r²SCAN run on MnFe in Pmmn, (011) surface finished: surface formation energy = 2.05 J m⁻²
r²SCAN run on LaFeSi2 in Cmcm finished: cell volume per atom = 18.6 Å3/atom
r²SCAN+rVV10 run on KPbP in P3m1, no spin finished: formation enthalpy = -0.38 eV per atom
r²SCAN+rVV10 run on Ge3C3Sb2 in P3 finished: density of states at the Fermi energy = 0.04 per eV per atom
r²SCAN run on Zr3MnCuAs4 in P6_3mc finished: max. atomic moment = 3.66 μB, saturation magnetic polarisation Js = 0.00 T, spin polarization ratio at the Fermi energy (absolute value) = 0.00 %, energy change from FM to the most stable non-FM ordering = -37 meV per magnetic atom
r²SCAN+rVV10 run on ZnSn2Sb2 in C2/m finished: total magnetic moment per atom = 0.00 μ_B/atom
r²SCAN+rVV10 run on Zr2WSe7 in P1 finished: ρ_calc = 6.59 g/cc, ΔE vs. competing phases = 50 meV atom⁻¹, cohesive energy per atom = 5.03 eV per atom
HSE run on BiTaCl8 in Pnma finished: computed lowest direct bandgap = 3.39 eV
r²SCAN+rVV10 run on Cu2Mn2WTe6 in P-42_1m finished: max. atomic moment = 4.07 μB, saturation magnetic polarisation Js = 0.00 T, energy change from FM to the most stable non-FM ordering = -471 meV per magnetic atom
GGA-PBEsol run on Fe4N in P312 finished: total magnetic moment per atom = 1.52 μ_B/atom [experiment: Fe4N (γ′, antiperovskite, Pm-3m): saturation moment per atom 1.77 μB (0 K)]
r²SCAN run on Sc4Mg3Ag3 in P4/mmm finished: formation enthalpy = -0.16 eV per atom
r²SCAN run on w-BN in P63mc finished: cell volume per atom = 5.9 Å3/atom [experiment: BN (F-43m): volume 5.91 Å³/atom (diffraction)]
r²SCAN run on TiTa4C4As in P6_3/mmc finished: ρ_calc = 12.29 g/cc, ΔE vs. competing phases = 55 meV atom⁻¹, cohesive energy per atom = 7.71 eV per atom, density of states at the Fermi energy = 0.32 per eV per atom
r²SCAN+rVV10 run on Bi2TeSe6 in C2 finished: cell volume per atom = 28.2 Å3/atom
HSE06+D3 run on LaCuSiTe4 in P4/nbm finished: total magnetic moment per atom = 0.00 μ_B/atom
r²SCAN run on Mo3Mn in P4/mmm finished: bulk elastic modulus = 196 GPa